First-principles data

We ran PBE on Hf3W3Al2C4 [P3m1] and found that its density of states within about 0.4 eV of the Fermi energy is 0.370 states/eV per atom.

We ran PBE on rhombohedral Co3MnLi2O8 [R3m] (remark: doubtful) and found that its density of states within about 0.4 eV of the Fermi energy is 0.405 states/eV per atom, its spin polarization near the Fermi level is 78.53 % and its maximum local spin moment is 3.057 μ_B.

We ran PBEsol on monoclinic Ti8Si5Ge3 [Pm] (biaxially strained by +2% in the (001) plane, cell otherwise fixed) and found that its density of states within about 0.4 eV of the Fermi energy is 0.624 states/eV per atom and its direction-averaged in-plane stress σip (positive for tension) is 6.222 GPa.

When monoclinic Ni3CoTi4Si4 [Pm] (under biaxial strain of -2% in the (001) plane) is calculated with SCAN, the density of states within about 0.4 eV of the Fermi energy is 0.546 states/eV per atom.

We ran r2SCAN+rVV10 on tetragonal Pb2Mn2Ca [I4/mmm] (FM state) and found that its density of states within about 0.4 eV of the Fermi energy is 0.457 states/eV per atom, its spin polarization near the Fermi level is -17.58 % and its maximum local spin moment is 4.077 μ_B.

When orthorhombic VLaO3 is calculated with PBE, the density of states within about 0.4 eV of the Fermi energy is 0.493 states/eV per atom, the spin polarization near the Fermi level is 96.82 % and the maximum local spin moment is 1.759 μ_B. Experiment gives it an ordered moment of 1.2 μB (for V).

We ran r2SCAN+rVV10 on WTa3SeTe7 [Pm] and found that its density of states within about 0.4 eV of the Fermi energy is 0.495 states/eV per atom.

We ran PBE on trigonal CrMo2Ta3N6 [P3m1] (under biaxial strain of +1% in the (0001) plane) and found that its density of states within about 0.4 eV of the Fermi energy is 0.452 states/eV per atom.

We ran LDA on hexagonal Rh6MgP4 [P-6m2] (under biaxial strain of +1% in the (0001) plane) and found that its density of states within about 0.4 eV of the Fermi energy is 0.455 states/eV per atom.

We ran LDA on hexagonal K2Cs [P63/mmc] (under biaxial strain of -1% in the (0001) plane) and found that its density of states within about 0.4 eV of the Fermi energy is 0.836 states/eV per atom and its direction-averaged in-plane stress σip (positive for tension) is -0.082 GPa.

When monoclinic Pt3TaSe8 [P2/m] (under biaxial strain of +3.6% in the (100) plane) is calculated with WC (remark: doubtful: the average over energy may be far from the value at the Fermi level itself, and can even change the other way), the density of states within about 0.4 eV of the Fermi energy is 0.402 states/eV per atom.

When cubic FeNi [Fd-3m] is calculated with PBEsol, the density of states within about 0.4 eV of the Fermi energy is 1.117 states/eV per atom, the spin polarization near the Fermi level is -46.40 %, the maximum local spin moment is 2.473 μ_B and the relative energy vs. R-3m ordering is 11.60 meV/atom. When FeNi (alloy, Fm-3m) is measured, the ordered moment is 2.6 μB (for Fe, neutron diffuse scattering).

We ran PBE on monoclinic VInSe4 [P21/c] (alternating spin-up and spin-down (001) planes) and found that its density of states within about 0.4 eV of the Fermi energy is 0.581 states/eV per atom and its maximum local spin moment is 1.163 μ_B.

We ran TPSS on cubic ReTe2 [Pa-3] (remark: doubtful) and found that its density of states within about 0.4 eV of the Fermi energy is 1.012 states/eV per atom.

We ran PBE on orthorhombic NbTi2CN2 [Amm2] (under biaxial strain of -0.5% in the (100) plane) and found that its density of states within about 0.4 eV of the Fermi energy is 0.379 states/eV per atom.

When cubic Os2CsO6 [Fd-3m] (under 9 GPa pressure) is calculated with PBEsol, the density of states within about 0.4 eV of the Fermi energy is 0.556 states/eV per atom.